At the r2SCAN level, orthorhombic BaPb$_{2}$F$_{6}$ (space group Immm) (remark: without LO-TO splitting) shows a highest optical phonon frequency at Γ of 315 1/cm.
At the PBEsol level, AuGaSe2 (space group P42/m) (+1% biaxial strain in the (110) plane) (remark: without LO-TO splitting) shows a highest optical phonon frequency at Γ of 277 1/cm.
At the SG4 level, tetragonal strontium thioaluminate (space group I422) (remark: without LO-TO splitting) shows a highest optical phonon frequency at Γ of 507 1/cm.
At the r2SCAN level, stannite Cu2CdGeSe4 (space group I-42m) (-3.6% biaxial strain in the (001) plane, other dimensions held) (remark: without LO-TO splitting) shows a highest optical phonon frequency at Γ of 294 1/cm. In experiments on unstrained Cu2CdGeSe4 (Pmn21), the highest zone-centre phonon is 277 cm⁻¹ (powder, 295 K, micro-Raman).
According to PET-OMAD-S (machine-learned potential), orthorhombic dicopper tin trisulfide (space group Imm2) (remark: without LO-TO splitting) has a highest optical phonon frequency at Γ of 337 1/cm.
At the MACE-MPA-0 (machine-learned potential) level, hexagonal BaNi$_{3}$Ag$_{2}$ (space group P6/mmm) (remark: without LO-TO splitting) shows a highest optical phonon frequency at Γ of 205 1/cm.
According to HSE06, YSi2 (space group P6/mmm) (+3.6% uniaxial strain along [1-100], other dimensions held) (remark: without LO-TO splitting) has a highest optical phonon frequency at Γ of 387 1/cm.
At the MACE-MPA-0 (machine-learned potential) level, rhombohedral MgSc$_{2}$HfO$_{6}$ (space group R3) (remark: without LO-TO splitting) shows a highest optical phonon frequency at Γ of 650 1/cm.